Simulation summary

Ni2In-type CaF₂ (P6₃/mmc, No. 194) / DFT-r2SCAN / pressure derivative of the band gap: 58.1 meV/GPa / computed band gap volume deformation potential: -3.84 eV / computed direct band gap deformation potential ∂Eg,dir/∂ln V: -3.84 eV / incompressibility K: 66.1 GPa [experimental value: bulk modulus = 118 GPa (Ni2In type)]
triclinic Hf₂N₂O (P1, No. 1) / DFT-r2SCAN / pressure derivative of the band gap: -5.5 meV/GPa / computed band gap volume deformation potential: 1.24 eV / computed direct band gap deformation potential ∂Eg,dir/∂ln V: 0.88 eV / incompressibility K: 225 GPa
tetragonal FeIn₂Se₄ (I4̄2m, No. 121) / r2SCAN+rVV10 / pressure derivative of the band gap: 45.0 meV/GPa / computed band gap volume deformation potential: -1.60 eV / computed direct band gap deformation potential ∂Eg,dir/∂ln V: -1.84 eV / normalized volume derivative of the magnetic moment, (V/M)(dM/dV): 0.06 / incompressibility K: 35.4 GPa
rhombohedral C₂CaF₆O₆S₂ (R3̄, No. 148) / r2SCAN+rVV10 / pressure derivative of the band gap: 290 meV/GPa / computed band gap volume deformation potential: -2.02 eV / computed direct band gap deformation potential ∂Eg,dir/∂ln V: -4.03 eV / incompressibility K: 7.0 GPa
orthorhombic CNNaS (Pnma, No. 62) / DFT-r2SCAN / pressure derivative of the band gap: -49.6 meV/GPa / computed band gap volume deformation potential: 0.86 eV / computed direct band gap deformation potential ∂Eg,dir/∂ln V: 0.34 eV / incompressibility K: 17.2 GPa
monoclinic C₆H₁₂O₄S (P2₁, No. 4) / r2SCAN+rVV10 / pressure derivative of the band gap: 12.2 meV/GPa / computed band gap volume deformation potential: -0.25 eV / computed direct band gap deformation potential ∂Eg,dir/∂ln V: -0.57 eV / incompressibility K: 20.2 GPa
RhSnS (P21/c) / DFT-r2SCAN / pressure derivative of the band gap: 0.1 meV/GPa / computed band gap volume deformation potential: -0.01 eV / computed direct band gap deformation potential ∂Eg,dir/∂ln V: -1.99 eV / incompressibility K: 126 GPa
monoclinic O₄PTlZn (P2₁, No. 4) / DFT-r2SCAN / pressure derivative of the band gap: -3.4 meV/GPa / computed band gap volume deformation potential: 0.15 eV / computed direct band gap deformation potential ∂Eg,dir/∂ln V: -1.84 eV / incompressibility K: 45.7 GPa
monoclinic F₁₀SrTi₂ (C2/c, No. 15) / DFT-r2SCAN / pressure derivative of the band gap: 43.2 meV/GPa / computed band gap volume deformation potential: -2.35 eV / computed direct band gap deformation potential ∂Eg,dir/∂ln V: -2.55 eV / incompressibility K: 54.4 GPa
BaVF5 (P212121) / r2SCAN+U / pressure derivative of the band gap: -14.0 meV/GPa / computed band gap volume deformation potential: 0.52 eV / computed direct band gap deformation potential ∂Eg,dir/∂ln V: 0.55 eV / normalized volume derivative of the magnetic moment, (V/M)(dM/dV): 0.05 / incompressibility K: 37.4 GPa
Mg5CrSe6 (C2/m) / DFT-r2SCAN / pressure derivative of the band gap: -13.6 meV/GPa / computed band gap volume deformation potential: 0.91 eV / computed direct band gap deformation potential ∂Eg,dir/∂ln V: 0.84 eV / normalized volume derivative of the magnetic moment, (V/M)(dM/dV): 0.13 / incompressibility K: 67.0 GPa
monoclinic BiKP₂Se₆ (P2₁, No. 4) / r2SCAN+rVV10 / pressure derivative of the band gap: -44.7 meV/GPa / computed band gap volume deformation potential: 0.95 eV / computed direct band gap deformation potential ∂Eg,dir/∂ln V: 0.64 eV / incompressibility K: 21.2 GPa
trigonal Ca₃Cu₂Mg₂P₄ (P3̄m1, No. 164) / DFT-r2SCAN / pressure derivative of the band gap: -18.5 meV/GPa / computed band gap volume deformation potential: 1.28 eV / computed direct band gap deformation potential ∂Eg,dir/∂ln V: -0.13 eV / incompressibility K: 69.2 GPa
orthorhombic C₄H₄CuN₃O₃ (Pnma, No. 62) / r2SCAN+rVV10 / pressure derivative of the band gap: -132 meV/GPa / computed band gap volume deformation potential: 2.12 eV / computed direct band gap deformation potential ∂Eg,dir/∂ln V: 2.21 eV / incompressibility K: 16.1 GPa
InMoF6 (Fm-3m) / r2SCAN+U / pressure derivative of the band gap: 32.7 meV/GPa / computed band gap volume deformation potential: -3.26 eV / computed direct band gap deformation potential ∂Eg,dir/∂ln V: -3.26 eV / normalized volume derivative of the magnetic moment, (V/M)(dM/dV): 0.03 / incompressibility K: 99.9 GPa
monoclinic MnNiO₆Y₂ (C2/m, No. 12) / r2SCAN+U / pressure derivative of the band gap: 8.4 meV/GPa / computed band gap volume deformation potential: -1.48 eV / computed direct band gap deformation potential ∂Eg,dir/∂ln V: -2.15 eV / normalized volume derivative of the magnetic moment, (V/M)(dM/dV): 0.22 / incompressibility K: 177 GPa
monoclinic Na₂O₇Si₃ (P2₁/c, No. 14) / DFT-r2SCAN / pressure derivative of the band gap: 48.2 meV/GPa / computed band gap volume deformation potential: -2.70 eV / computed direct band gap deformation potential ∂Eg,dir/∂ln V: -2.16 eV / incompressibility K: 56.0 GPa
monoclinic CaO₆Sr₅ (C2/m, No. 12) / DFT-r2SCAN / pressure derivative of the band gap: -4.2 meV/GPa / computed band gap volume deformation potential: 0.40 eV / computed direct band gap deformation potential ∂Eg,dir/∂ln V: 1.11 eV / incompressibility K: 96.4 GPa
Nd3CuSnS7 (P63) / DFT-r2SCAN (remark: 4f levels left out) / pressure derivative of the band gap: 66.7 meV/GPa / computed band gap volume deformation potential: -3.53 eV / computed direct band gap deformation potential ∂Eg,dir/∂ln V: -3.54 eV / incompressibility K: 52.9 GPa
monoclinic La₄N₂S₂Se (C2/m, No. 12) / r2SCAN+rVV10 / pressure derivative of the band gap: -137 meV/GPa / computed band gap volume deformation potential: 4.05 eV / incompressibility K: 29.6 GPa
monoclinic C₈H₁₂Br₂Se (C2/c, No. 15) / r2SCAN+rVV10 / pressure derivative of the band gap: -130 meV/GPa / computed band gap volume deformation potential: 1.65 eV / computed direct band gap deformation potential ∂Eg,dir/∂ln V: 1.64 eV / incompressibility K: 12.7 GPa
monoclinic CrO₄Sn (P2₁/c, No. 14) / r2SCAN+U / pressure derivative of the band gap: 5.2 meV/GPa / computed band gap volume deformation potential: -1.14 eV / computed direct band gap deformation potential ∂Eg,dir/∂ln V: -1.45 eV / normalized volume derivative of the magnetic moment, (V/M)(dM/dV): 1.02 / incompressibility K: 220 GPa
Sm2Sn2O7 (Fd-3m) / DFT-r2SCAN (remark: 4f levels left out) / pressure derivative of the band gap: 42.7 meV/GPa / computed band gap volume deformation potential: -7.89 eV / computed direct band gap deformation potential ∂Eg,dir/∂ln V: -7.89 eV / incompressibility K: 185 GPa [experimental value: bulk modulus = 193.8 GPa (powder, ultrasonic resonance)]
triclinic C₂H₉N₄NaO₃S (P1̄, No. 2) / r2SCAN+rVV10 / pressure derivative of the band gap: -67.4 meV/GPa / computed band gap volume deformation potential: 1.39 eV / computed direct band gap deformation potential ∂Eg,dir/∂ln V: 1.37 eV / incompressibility K: 20.6 GPa